{"compound": "orthorhombic ordered Sc0.25Ga0.25Al0.5N", "space_group": "No. 65", "system": "-1.5% axial strain in the [100] direction", "method": "hybrid DFT (HSE06)", "atomic volume [Å³/atom]": 9.2}
{"compound": "rhombohedral GaAlB3N5", "space_group": "No. 160", "system": "5 GPa", "method": "DFT (r2SCAN)", "atomic volume [Å³/atom]": 7.7}
{"compound": "tetragonal Ti2CuAl", "space_group": "No. 123", "method": "SOGGA11", "atomic volume [Å³/atom]": 16.0}
{"compound": "orthorhombic PdSbAs", "space_group": "No. 31", "system": "(001) biaxial strain, ε = +1.6%", "method": "DFT (r2SCAN)", "atomic volume [Å³/atom]": 21.8}
{"compound": "tetragonal BaPt2As", "space_group": "No. 122", "system": "0.5 GPa", "method": "HISS", "atomic volume [Å³/atom]": 27.4}
{"compound": "triclinic IBr3", "space_group": "No. 2", "method": "SCAN+rVV10", "atomic volume [Å³/atom]": 34.2}
{"compound": "orthorhombic Y2Sc2GaN5", "space_group": "No. 71", "method": "DFT (r2SCAN)", "atomic volume [Å³/atom]": 12.5}
{"compound": "trigonal HfNb2Te6", "space_group": "No. 162", "method": "r2SCAN+D3(BJ)", "atomic volume [Å³/atom]": 27.8}
{"compound": "orthorhombic Y2AuAg", "space_group": "No. 38", "method": "SOGGA", "atomic volume [Å³/atom]": 23.1}
{"compound": "Cr2FeAl", "space_group": "Pmmm", "method": "DFT (PBEsol)", "remark": "doubtful", "atomic volume [Å³/atom]": 11.5}
{"compound": "WAs", "space_group": "P4/nmm", "method": "DFT (PBEsol)", "atomic volume [Å³/atom]": 15.5}
{"compound": "hexagonal TiO", "space_group": "No. 189", "method": "SevenNet-0 (machine-learned potential)", "atomic volume [Å³/atom]": 10.6, "experimental value": "TiO (Fm-3m): volume 9.11 Å³/atom (diffraction)"}
{"compound": "monoclinic TeSe2", "space_group": "No. 5", "method": "rev-vdW-DF2", "atomic volume [Å³/atom]": 27.6}
{"compound": "BaScSiF", "space_group": "P4/nmm", "system": "-1.5% biaxial strain in the (100) plane", "method": "HISS", "atomic volume [Å³/atom]": 24.5}
{"compound": "rhombohedral ordered Sc0.4In0.4Al0.2N", "space_group": "No. 166", "method": "MACE-MPA-0 (machine-learned potential)", "atomic volume [Å³/atom]": 11.5}
{"compound": "monoclinic ordered Zr0.5Ti0.5Te2", "space_group": "No. 10", "system": "-3% axial strain in the [001] direction", "method": "r2SCAN+rVV10", "atomic volume [Å³/atom]": 28.5}
{"compound": "alpha-NaFeO2-type SrHfN2", "space_group": "No. 166", "method": "SCAN", "atomic volume [Å³/atom]": 14.1}
{"compound": "Ba2Te2SeS", "space_group": "P1", "system": "-1.2% biaxial strain in the (001) plane", "method": "hybrid DFT (HSE06)", "atomic volume [Å³/atom]": 36.4}
{"compound": "C5P4", "space_group": "R3c", "system": "at 1 GPa", "method": "HSE06+D3(BJ)", "atomic volume [Å³/atom]": 18.6}
{"compound": "monoclinic Ca3Sn2PbTe6", "space_group": "No. 12", "method": "DFT (r2SCAN)", "atomic volume [Å³/atom]": 33.0}
{"compound": "tetragonal La4Pd3O8", "space_group": "No. 139", "system": "(001) biaxial strain, ε = +1.6%", "method": "DFT (PBEsol)", "atomic volume [Å³/atom]": 14.6}
{"compound": "L12 TiPd3", "method": "HSEsol", "atomic volume [Å³/atom]": 14.3, "experimental value": "volume 13.94 Å³/atom (diffraction)"}
{"compound": "tetragonal Y2ScZn", "space_group": "No. 99", "method": "hybrid DFT (HSE06)", "atomic volume [Å³/atom]": 26.5}
{"compound": "GaAlB2P4", "space_group": "Pm", "method": "DFT-LDA", "atomic volume [Å³/atom]": 15.4}